Computed values

hexagonal tungsten carbide [P-6m2], +1.5% biaxial strain parallel to (11-20) | HSE (remark: without LO-TO splitting) | highest Γ-point phonon frequency 629 cm-1
AgGaSSe [R3m] | r²SCAN+D3(BJ) (remark: without LO-TO splitting) | highest Γ-point phonon frequency 341 cm-1
Hg3Se2Te [P3m1] | PBEsol+U+D4 (remark: without LO-TO splitting) | highest Γ-point phonon frequency 176 cm-1
trigonal Ce2N2Se [P-3m1], -2% biaxial strain parallel to (0001) | PET-OMat-S (machine-learned potential) (remark: without LO-TO splitting) | highest Γ-point phonon frequency 430 cm-1
GaAl2BN4 [I-4] | GGA-PBEsol (remark: without LO-TO splitting) | highest Γ-point phonon frequency 787 cm-1
V2Co3Ni [Cmmm], at 5 GPa | PET-OMat-S (machine-learned potential) (remark: without LO-TO splitting) | highest Γ-point phonon frequency 317 cm-1
Y3InN [Pm-3m] | GGA-PBEsol (remark: without LO-TO splitting) | highest Γ-point phonon frequency 418 cm-1
rhombohedral Ba2GaAl [R3m], +4.5% biaxial strain parallel to (0001) | PET-OMat-S (machine-learned potential) (remark: without LO-TO splitting) | highest Γ-point phonon frequency 220 cm-1
alpha-vanadium(V) oxide [Pmmn] | GGA-PBEsol (remark: without LO-TO splitting) | highest Γ-point phonon frequency 1034 cm-1; vs lab value: highest zone-centre phonon 996 cm⁻¹ (layered V2O5 (PDF 41-1426), powder, operando Raman spectroscopy)
hexagonal Ti4GaC2P [P-6m2] | PET-OMat-S (machine-learned potential) (remark: without LO-TO splitting) | highest Γ-point phonon frequency 596 cm-1
tetragonal CoNiTe2O2 [P4mm], +1.2% biaxial strain parallel to (001) | GGA-PBEsol (remark: without LO-TO splitting) | highest Γ-point phonon frequency 551 cm-1
hexagonal InGa2Sb3 [P63mc] | GGA-PBEsol (remark: without LO-TO splitting) | highest Γ-point phonon frequency 208 cm-1